Calculated properties

tungsten vanadium sulfide (WVS₄) [No. 35]
functional: r2SCAN+D3(BJ)
volumetric mass density: 5.704 g/cm^3
average nearest-neighbor distance ⟨d$_{NN}$⟩: 2.357 Å
cell parameter a: 3.177 Å
b-axis length: 12.11 Å
c-axis length: 5.492 Å
mean distance between the vanadium site and the 6 closest atoms: 2.351 Å

Ti$_2$Cu$_3$Ag$_3$ [Pmm2, orthorhombic], (001) plane strained biaxially by +2.4%
functional: DFT-PBEsol
cell volume per atom: 14.9 Å3/atom

W$_3$Mo$_3$Pt$_2$ [P$\bar{4}$m2, tetragonal], (001) plane strained biaxially by +2.4%
functional: DFT-PBEsol
density of states within about 0.2 eV of the Fermi energy: 0.848 states/eV per atom
strain energy E$_s$: 16.78 meV/atom
average in-plane stress (tensile positive): 7.164 GPa

calcite-type GaBO3 [R-3c], on the lattice of IrBO3
functional: HSE06+BSE
reflectivity R(λ = 589 nm): 9.937 %
RI at 589 nm: 1.921

MgLuNi$_2$P$_2$ [P$\bar{3}$m1, trigonal], fixed MgLaNi$_2$P$_2$ cell
functional: DFT-PBEsol
density of states within about 0.2 eV of the Fermi energy: 0.596 states/eV per atom

YAg [Cmcm, orthorhombic]
functional: DFT-r2SCAN
density of states within about 0.2 eV of the Fermi energy: 0.838 states/eV per atom
mean magnitude of the group velocity on the Fermi surface: 3.496 10⁵ m/s

NiTlS [C2/m, monoclinic]
functional: PET-OMat-S (machine-learned potential)
B$_0$: 19 GPa

Ca$_3$Al$_3$Sn$_2$NbO$_{14}$ [P321, trigonal]
functional: MACE-MPA-0 (machine-learned potential)
remark: doubtful: the cell is unstable against strain in DFT
elastic stiffness coefficient c$_{44}$: 35.24 GPa
Poisson's ratio (Hill): 0.362
isotropic aggregate V$_P$: 5.647 km/s
v$_t$ (polycrystal): 2.627 km/s
θ$_D$ from elastic constants: 371.6 K

VMnAl$_2$ [P4/mmm, tetragonal]
functional: DFT-PBEsol
M$_{orb}$ for the most magnetic atomic species: 0.024 μB
Poisson's ratio (Hill): 0.292
isotropic aggregate V$_P$: 6.820 km/s
v$_t$ (polycrystal): 3.696 km/s
θ$_D$ from elastic constants: 517.5 K

YCd$_4$ [Pmma, orthorhombic]
functional: DFT-PBEsol
remark: without LO-TO splitting
ω$_{max}$(Γ): 172 1/cm

Ba$_2$Y$_2$S$_5$ [Ima2, orthorhombic]
functional: DFT-PBEsol
cell volume per atom: 29.4 Å3/atom

hcp Nb
functional: DFT-HSE06
cell volume per atom: 18.3 Å3/atom
measured: Nb (Im-3m): volume 18.56 Å³/atom (diffraction)

Fe$_6$In$_2$SnPb$_3$ [Imm2, orthorhombic], under an applied pressure of 9 GPa
functional: DFT-PBEsol
remark: not the ground state
cell volume per atom: 16.8 Å3/atom

BaCu$_2$O$_2$ [I4$_1$/amd, tetragonal], fixed SrCu$_2$O$_2$ cell
functional: DFT-r2SCAN
average nearest-neighbor distance ⟨d$_{NN}$⟩: 1.946 Å
mean distance between the barium site and the 6 closest atoms: 2.655 Å

Cs$_3$Rb$_3$Bi$_2$ [P3m1, trigonal], (0001) plane strained biaxially by +1.6%
functional: DFT (LDA)
density of states within about 0.2 eV of the Fermi energy: 0.800 states/eV per atom

SiC [P3m1], +2% uniaxial strain along [1-100], other dimensions held
functional: DFT (LDA)
calculated lowest direct band-gap energy E$_{dir}$: 2.736 eV
measured: unstrained SiC (3C, F-43m): smallest direct gap 5.8 eV (X5v-X1c critical point transition, assigned with band calculation, reflectivity)